DFT results

In the lab, CoSe2 (Pa-3) shows a Debye temperature of 345 K (calorimetric, low-temperature specific heat). DFT (PBEsol) predicts that pyrite-type CoSe2 has a longitudinal speed of sound of 5.57 km/s, a transverse speed of sound of 3.24 km/s and a Debye temperature of 426 K. HSEsol predicts that TlAsSe2 (P21/c, no. 14) has a calculated band gap of 1.41 eV.